{"compound": "tetragonal ZnCs₂F₅", "space_group": "P4/mmm, No. 123", "system": "-1% biaxial strain in the (001) plane", "method": "HSE06", "wavenumber of the lowest-lying optical phonon at the Brillouin zone centre (negative if imaginary) [cm⁻¹]": 53.95}
{"compound": "tetragonal ZnAuTi₄", "space_group": "P4/mmm, No. 123", "method": "r2SCAN", "ρ_calc [g cm⁻³]": 7.611, "average nearest-neighbor distance [Å]": 2.778, "cell parameter a [Å]": 3.035, "lattice constant c [Å]": 10.75, "mean bond length between the Au site and its 8 nearest neighbours [Å]": 2.843}
{"compound": "triclinic BiAg₂NaBr₃Cl₃", "space_group": "P1, No. 1", "method": "HSE06", "remark": "doubtful: it includes the strain energy of another functional's geometry", "energy of mixing ΔE_mix (reference states: NaAg₂BiBr₆ and NaAg₂BiCl₆, both in space group R3) [meV atom⁻¹]": 0.996}
{"compound": "Sn2Ge4Se2TeS3", "space_group": "Cm", "method": "MACE-MPA-0 (machine-learned potential)", "E_f [eV atom⁻¹]": -0.3}
{"compound": "rhombohedral lead zirconate", "space_group": "R3c, No. 161", "method": "LDA", "average volume per atom [Å^3/atom]": 14, "measured": "PbZrO3 (Pbam): volume = 14.27 Å³/atom (100 K, diffraction)"}
{"compound": "orthorhombic TiHf₄Sc", "space_group": "Amm2, No. 38", "system": "+2.4% biaxial strain in the (100) plane, other dimensions held", "method": "r2SCAN", "remark": "without LO-TO splitting", "highest Γ-point phonon frequency [cm⁻¹]": 214}
{"compound": "cubic InAgRb₂F₆", "space_group": "Fm3̄m, No. 225", "method": "PET-OMAD-S (machine-learned potential)", "wavenumber of the lowest-lying optical phonon at the Brillouin zone centre (negative if imaginary) [cm⁻¹]": -67.68}
{"compound": "hexagonal CdCuLu", "space_group": "P6₃/mmc, No. 194", "method": "r²SCAN+SOC", "mean density of states in a window of roughly ±0.2 eV centred on E_F [states/eV per atom]": 0.583}